DFT results

Calculations on wurtzite zinc telluride ((10-10) plane strained biaxially by -2.4%) with GGA-PBEsol yield an atomic volume of 27.1 Å³/atom. As measured, unstrained ZnTe (P63mc) has a volume of 27.59 Å³/atom (diffraction).
With SevenNet-0 (machine-learned potential), we obtain for monoclinic ordered Hf<sub>1.5</sub>Zr<sub>0.5</sub>Ni<sub>2</sub>GaSb [C2] (-1.2% [001] uniaxial strain) an atomic volume of 18.0 Å³/atom.
With SevenNet-0 (machine-learned potential), we obtain for tetragonal yttrium cobalt phosphide (Y<sub>2</sub>Co<sub>5</sub>P<sub>2</sub>) [P4/mmm] ((001) plane strained biaxially by -3%) an atomic volume of 13.9 Å³/atom.
With r²SCAN, we obtain for orthorhombic molybdenum diphosphide [Cmc2<sub>1</sub>] ((001) plane strained biaxially by +1.6%) an atomic volume of 15.1 Å³/atom.
Calculations on rhombohedral AlScYLaO<sub>6</sub> [R3] with LDA yield an atomic volume of 11.9 Å³/atom.
With HSE06+D3, we obtain for monoclinic POF [P2<sub>1</sub>] (+2.4% [001] uniaxial strain) an atomic volume of 17.0 Å³/atom.
Calculations on monoclinic C<sub>6</sub>H<sub>8</sub>O<sub>5</sub> [P2/c] (pressure: 3 GPa) with HSE06+D3 yield an atomic volume of 7.4 Å³/atom. Experiment gives C6H8O5 (P2/c) at ambient pressure a volume of 8.54 Å³/atom (203 K, diffraction).
With MACE-MPA-0 (machine-learned potential), we obtain for cubic titanium cobalt boride (Ti<sub>2</sub>Co<sub>6</sub>B) [Fm-3m] an atomic volume of 11.1 Å³/atom.